Within GGA-PBE, hexagonal ZrSiC<sub>2</sub> (P6<sub>3</sub>mc) is found to have a m<sub>e</sub>* of 0.46 m₀.
Within LDA, B2 RuTa is found to have an average volume per atom of 15.2 Å³/atom. Experimentally, it has a volume of 16.19 Å³/atom (diffraction).